Compound  Symmetry  System  Functional  Total magnetic moment per atom [μ_B/atom]  expt.
AuCuSc10  No. 139  -  HSE06  0.66  -
GaCoMn2  No. 216  +3.6% (001) biaxial strain  PBEsol+SOC  1.82  GaCoMn2 (F-43m): net moment 0.512 μB/atom (at 2 K, by magnetometry, on a single crystal)